{"formula": "VRuFe₂", "sg": "P4/mmm", "xc": "PBEsol", "unit-cell edge length a [Å]": 3.575, "cell length c [Å]": 3.654, "density ρ [g cm⁻³]": 9.377, "⟨dNN⟩ [Å]": 2.528}
{"formula": "C4H4N8O2", "sg": "P21/c", "xc": "r2SCAN+D3(BJ)", "unit-cell edge length a [Å]": 7.606, "b [Å]": 6.304, "cell length c [Å]": 7.722, "density ρ [g cm⁻³]": 1.844, "⟨dNN⟩ [Å]": 1.169, "conventional unit cell angle β [°]": 107.5, "experiment": "a = 7.581, b = 6.325, c = 7.891 Å (single crystal, 153 K, single-crystal X-ray diffraction, on the paper's own axes)"}
{"formula": "Fe5Ga2Si", "sg": "I4/mmm", "case": "-1.5% biaxial strain in the (001) plane", "xc": "PBEsol", "unit-cell edge length a [Å]": 3.875, "cell length c [Å]": 11.48, "density ρ [g cm⁻³]": 8.606, "⟨dNN⟩ [Å]": 2.382, "smallest first-neighbour distance of silicon [Å]": 2.358, "longest center-to-vertex distance in the Si coordination polyhedron [Å]": 2.358}
{"formula": "ordered Sn₀.₆Ge₀.₁Si₀.₃", "sg": "R3m", "case": "+3% biaxial strain in the (0001) plane", "xc": "r2SCAN", "unit-cell edge length a [Å]": 4.469, "cell length c [Å]": 52.85, "density ρ [g cm⁻³]": 4.737, "⟨dNN⟩ [Å]": 2.633, "smallest first-neighbour distance of silicon [Å]": 2.410, "longest center-to-vertex distance in the Si coordination polyhedron [Å]": 2.699}
{"formula": "ZrMo₂Se₄Te₂", "sg": "Cm", "xc": "r2SCAN+rVV10", "unit-cell edge length a [Å]": 13.71, "b [Å]": 3.450, "cell length c [Å]": 10.53, "density ρ [g cm⁻³]": 6.630, "⟨dNN⟩ [Å]": 2.602, "conventional unit cell angle β [°]": 120.8}
{"formula": "wurtzite-derived Mg₂PN₃", "case": "+1.2% biaxial strain in the (100) plane", "xc": "HSE06", "unit-cell edge length a [Å]": 9.627, "b [Å]": 5.709, "cell length c [Å]": 4.749, "density ρ [g cm⁻³]": 3.095, "⟨dNN⟩ [Å]": 1.776, "smallest first-neighbour distance of nitrogen [Å]": 1.613, "experiment": "Mg2PN3 (Cmc21): a = 9.705 Å (powder X-ray diffraction, on the paper's own axes)"}
{"formula": "Ti₂Ag₃", "sg": "I4/mmm", "xc": "r2SCAN", "unit-cell edge length a [Å]": 3.401, "cell length c [Å]": 14.87, "density ρ [g cm⁻³]": 8.096, "⟨dNN⟩ [Å]": 2.826, "shortest Ag–X distance (X any atom) [Å]": 2.825}
{"formula": "CeCoNiAs2", "sg": "P4/nmm", "case": "-2.4% uniaxial strain along [110]", "xc": "r2SCAN", "unit-cell edge length a [Å]": 4.141, "cell length c [Å]": 9.235, "density ρ [g cm⁻³]": 8.551, "⟨dNN⟩ [Å]": 2.491, "smallest first-neighbour distance of cerium [Å]": 3.069, "longest center-to-vertex distance in the Ce coordination polyhedron [Å]": 3.533}
{"formula": "C6Cl4O2", "sg": "P21/c", "case": "-1.5% biaxial strain in the (001) plane", "xc": "HSE06+D3", "unit-cell edge length a [Å]": 8.566, "b [Å]": 5.751, "cell length c [Å]": 8.829, "density ρ [g cm⁻³]": 1.946, "⟨dNN⟩ [Å]": 1.413, "smallest first-neighbour distance of oxygen [Å]": 1.212, "experiment": "C6Cl4O2 (P21/c): a = 8.575, b = 5.69, c = 8.7 Å (single crystal, 100 K, single-crystal X-ray diffraction, on the paper's own axes)"}
{"formula": "C₄N₅Se₃", "sg": "P-1", "case": "-1% biaxial strain in the (001) plane", "xc": "r2SCAN+D3(BJ)", "unit-cell edge length a [Å]": 4.231, "b [Å]": 8.496, "cell length c [Å]": 10.19, "density ρ [g cm⁻³]": 3.415, "⟨dNN⟩ [Å]": 1.475, "smallest first-neighbour distance of carbon [Å]": 1.317}
{"formula": "Bi₂GeO₅", "sg": "Cmc2₁", "case": "-1.2% uniaxial strain along [010]", "xc": "r2SCAN", "unit-cell edge length a [Å]": 15.82, "b [Å]": 5.455, "cell length c [Å]": 5.402, "density ρ [g cm⁻³]": 8.128, "⟨dNN⟩ [Å]": 1.962, "smallest first-neighbour distance of oxygen [Å]": 1.734, "experiment": "Bi2GeO5 (Cmc21): a = 15.667, b = 5.493, c = 5.376 Å (diffraction, on the paper's own axes)"}
{"formula": "Rb₂CdPb", "sg": "Cmcm", "xc": "HSE06", "unit-cell edge length a [Å]": 11.64, "b [Å]": 8.864, "cell length c [Å]": 6.861, "density ρ [g cm⁻³]": 4.604, "⟨dNN⟩ [Å]": 3.407}
{"formula": "Sc₆TeO₁₂", "sg": "R-3", "xc": "HSE06", "unit-cell edge length a [Å]": 9.259, "cell length c [Å]": 8.737, "density ρ [g cm⁻³]": 4.525, "⟨dNN⟩ [Å]": 1.993, "experiment": "a = 9.245, c = 8.734 Å (rhombohedral, 298 K, powder XRD)"}
{"formula": "Mn₄Ni₅", "sg": "I4/mmm", "case": "-3% biaxial strain in the (001) plane", "xc": "PBEsol", "remark": "not the ground state", "unit-cell edge length a [Å]": 7.250, "cell length c [Å]": 3.727, "density ρ [g cm⁻³]": 8.702, "⟨dNN⟩ [Å]": 2.372, "smallest first-neighbour distance of nickel [Å]": 2.346, "longest center-to-vertex distance in the Ni coordination polyhedron [Å]": 2.539}
{"formula": "C₄H₅N₃O₅", "sg": "P-1", "xc": "rVV10", "unit-cell edge length a [Å]": 6.236, "b [Å]": 6.868, "cell length c [Å]": 8.129, "density ρ [g cm⁻³]": 1.804, "⟨dNN⟩ [Å]": 1.150, "experiment": "a = 6.302, b = 6.923, c = 8.233 Å (single crystal, 170 K, single-crystal X-ray diffraction, on the paper's own axes)"}
{"formula": "BeCN2", "sg": "I-42d", "case": "+1.5% biaxial strain in the (001) plane", "xc": "HSE06", "unit-cell edge length a [Å]": 7.874, "cell length c [Å]": 4.990, "density ρ [g cm⁻³]": 2.105, "⟨dNN⟩ [Å]": 1.347, "smallest first-neighbour distance of carbon [Å]": 1.219, "longest center-to-vertex distance in the C coordination polyhedron [Å]": 1.219}